{"formula": "α-germanium selenide", "sg": "Pnma", "xc": "DFT (PBEsol)", "remark": "of the electrons alone, at long wavelengths", "refractive index n": 4.57, "birefringence magnitude": 0.261, "measured": "refractive index = 4.25 (at 589 nm)"}
{"formula": "cristobalite-type boron phosphate", "xc": "revPBE", "remark": "of the electrons alone, at long wavelengths", "refractive index n": 1.60, "birefringence magnitude": 0.00582, "measured": "refractive index = 1.597 (high-cristobalite type, at 589 nm, mean index), size of the birefringence = 0.0056 (at 589 nm)"}
{"formula": "sanbornite (barium disilicate)", "xc": "r²SCAN+D3", "remark": "of the electrons alone, at long wavelengths", "refractive index n": 1.63, "birefringence magnitude": 0.0291, "measured": "refractive index = 1.617 (sanbornite (β, orthorhombic), at 589 nm, single value for biaxial crystal)"}
{"formula": "spinel ZnGa2O4", "sg": "Fd-3m", "xc": "r²SCANh", "remark": "of the electrons alone, at long wavelengths", "refractive index n": 1.91, "birefringence magnitude": 0.000, "measured": "refractive index = 2.074 (spinel, single crystal, at 300 nm, ellipsometry)"}
{"formula": "rock-salt potassium bromide", "sg": "Fm-3m", "xc": "r²SCAN0", "remark": "of the electrons alone, at long wavelengths", "refractive index n": 1.54, "birefringence magnitude": 0.000, "measured": "refractive index = 1.529 (at 8700 nm)"}
{"formula": "KTP-type thallium titanyl phosphate", "xc": "DFT (LDA)", "remark": "of the electrons alone, at long wavelengths", "refractive index n": 2.16, "birefringence magnitude": 0.0886}
{"formula": "spinel cadmium chromium sulfide", "xc": "BLYP", "remark": "of the electrons alone, at long wavelengths", "refractive index n": 3.16, "birefringence magnitude": 0.000, "measured": "refractive index = 3.57 (spinel, at 633 nm, 298 K, ellipsometry)"}
{"formula": "Ca1 O5 Te2", "sg": "P21/c", "xc": "HSE06+D3", "remark": "of the electrons alone, at long wavelengths", "refractive index n": 1.87, "birefringence magnitude": 0.149}
{"formula": "B1 calcium sulfide", "case": "on the r2SCAN structure", "xc": "r²SCAN with independent particles and G0W0's gap, at long wavelengths", "refractive index n": 2.02, "birefringence magnitude": 0.000}
{"formula": "B4C (boron carbide)", "sg": "Cm", "xc": "PBE+D3", "remark": "of the electrons alone, at long wavelengths", "refractive index n": 2.65, "birefringence magnitude": 0.0383, "measured": "B4C (trigonal, R-3m): refractive index = 3.231 (at 589 nm)"}
{"formula": "Y3Fe5O12 (YIG)", "sg": "Ia-3d", "xc": "RPBE", "remark": "of the electrons alone, at long wavelengths", "refractive index n": 2.91, "birefringence magnitude": 0.000, "measured": "refractive index = 2.22 (single crystal, at 1153 nm)"}
{"formula": "α-dibismuth trimolybdenum dodecaoxide", "xc": "r²SCAN0", "remark": "of the electrons alone, at long wavelengths", "refractive index n": 2.09, "birefringence magnitude": 0.121}
{"formula": "2H-SnS2", "sg": "P-3m1", "case": "on the r2SCAN+rVV10 structure", "xc": "r²SCAN+rVV10 with independent particles and r²SCAN+rVV10's gap, at long wavelengths", "refractive index n": 2.75, "birefringence magnitude": 0.128, "measured": "refractive index = 2.16 (at 589 nm, least principal value), size of the birefringence = 0.69 (CdI2 type, single crystal, at 690 nm)"}
{"formula": "ferroelectric LiNbO3", "sg": "R3c", "case": "on the r2SCAN structure", "xc": "r²SCAN with independent particles and r²SCAN's gap, at 589 nm", "refractive index n": 2.38, "birefringence magnitude": 0.126, "measured": "refractive index = 2.272 (single crystal, at 700 nm), size of the birefringence = 0.09 (single crystal, at 589 nm)"}
{"formula": "Li2SO4·H2O", "sg": "P21", "xc": "DFT (r2SCAN)", "remark": "of the electrons alone, at long wavelengths", "refractive index n": 1.48, "birefringence magnitude": 0.0312, "measured": "refractive index = 1.4743 (single crystal, at 667.8 nm, middle principal value, 298 K), size of the birefringence = 0.025 (single crystal, at 532 nm)"}
{"formula": "thortveitite-type manganese pyrophosphate", "case": "on the r2SCAN structure", "xc": "hybrid DFT (HSE06)", "remark": "on the structure from r²SCAN, of the electrons alone, at long wavelengths", "refractive index n": 1.71, "birefringence magnitude": 0.0260, "measured": "refractive index = 1.695 (at 589 nm)"}
{"formula": "sphalerite (zinc sulfide)", "case": "on the r2SCAN structure", "xc": "r²SCAN with independent particles and G0W0's gap, at long wavelengths", "refractive index n": 2.24, "birefringence magnitude": 0.000, "measured": "refractive index = 2.37 (at 589 nm); ZnS (wurtzite, P63mc): size of the birefringence = 0.004 (single crystal, at 1400 nm)"}
{"formula": "orthorhombic germanium monosulfide", "xc": "HSEsol", "remark": "of the electrons alone, at long wavelengths", "refractive index n": 3.41, "birefringence magnitude": 0.160, "measured": "refractive index = 3.267 (at 589 nm)"}
{"formula": "orthorhombic CuGeO3", "sg": "Pmma", "case": "on the r2SCAN+rVV10 structure", "xc": "r²SCAN+rVV10 with independent particles and r²SCAN+rVV10's gap", "remark": "at long wavelengths", "refractive index n": 2.06, "birefringence magnitude": 0.223}
{"formula": "diopside (calcium magnesium metasilicate)", "xc": "r²SCANh", "remark": "of the electrons alone, at long wavelengths", "refractive index n": 1.67, "birefringence magnitude": 0.0341, "measured": "refractive index = 1.67 (diopside, at 589 nm, anisotropic crystal), size of the birefringence = 0.03 (diopside, at 589 nm)"}
{"formula": "wurtzite aluminum nitride", "sg": "P63mc", "xc": "DFT (r2SCAN)", "remark": "of the electrons alone, at long wavelengths", "refractive index n": 2.05, "birefringence magnitude": 0.0466, "measured": "refractive index = 2.15 (infrared)"}
{"formula": "columbite magnesium niobate", "xc": "DFT (PBE)", "remark": "of the electrons alone, at long wavelengths", "refractive index n": 2.20, "birefringence magnitude": 0.219}
{"formula": "Ba1 O9 Te4", "sg": "C2/c", "xc": "PBE0", "remark": "of the electrons alone, at long wavelengths", "refractive index n": 1.94, "birefringence magnitude": 0.178}
{"formula": "rock-salt sodium chloride", "xc": "B3LYP", "remark": "of the electrons alone, at long wavelengths", "refractive index n": 1.53, "birefringence magnitude": 0.000, "measured": "refractive index = 1.542 (powder, at 589 nm, grain immersion in white light)"}